Simulation summary

Within DFT-PBEsol, Ti2Rh [I4/mmm] (-0.5% (100) biaxial strain) is found to have a mean atomic volume of 14.8 Å³ per atom. Within MEAM (force field), CoPt3 [C2/m] is found to have a mean atomic volume of 14.3 Å³ per atom. When CoPt3 (Pm-3m) is measured, the volume is 14.06 Å³/atom (diffraction). Within MACE-MPA-0 (machine-learned potential), TiAg3S4 [P-43m] is found to have a mean atomic volume of 28.2 Å³ per atom. MgScCu2 [P63/mmc] was studied in MS-B86bl, where its mean atomic volume equals 16.8 Å³ per atom. Ba2CaRuS6 [I4/m] was studied in DFT-HSE06, where its mean atomic volume equals 23.9 Å³ per atom. Zr4TiNb3Ge4 [I-42m] was studied in PET-MAD-S 1.6 (machine-learned potential), where its mean atomic volume equals 18.7 Å³ per atom. TaMnIrAl [F-43m] was studied in SevenNet-0 (machine-learned potential), where its mean atomic volume equals 14.5 Å³ per atom. Within PET-OMAD-S (machine-learned potential), MgGa2Se2Te2 [C2] is found to have a mean atomic volume of 28.1 Å³ per atom. In5AlAs2Sb4 [P3m1] was studied in MACE-MPA-0 (machine-learned potential), where its mean atomic volume equals 32.9 Å³ per atom. Within r²SCAN+D4, LiBaSeH [P4/nmm] is found to have a mean atomic volume of 23.1 Å³ per atom. Within DFT-r2SCAN, IrCu2Al [F-43m] is found to have a mean atomic volume of 12.8 Å³ per atom. FeCoNi2 [P4/mmm] was studied in DFT-r2SCAN, where its mean atomic volume equals 10.9 Å³ per atom. Within DFT-PBEsol, TaZr2TiN4 [Cmmm] is found to have a mean atomic volume of 10.9 Å³ per atom. Within DFT-r2SCAN, VCo3Al2 [P4/mmm] (+2.4% strain applied along the [001] axis) is found to have a mean atomic volume of 11.7 Å³ per atom. Within DFT-r2SCAN, ordered W0.5Mo0.5C [P-6] is found to have a mean atomic volume of 11.1 Å³ per atom. Within BEEF-vdW, ZnGeO3 [P-1] is found to have a mean atomic volume of 14.4 Å³ per atom.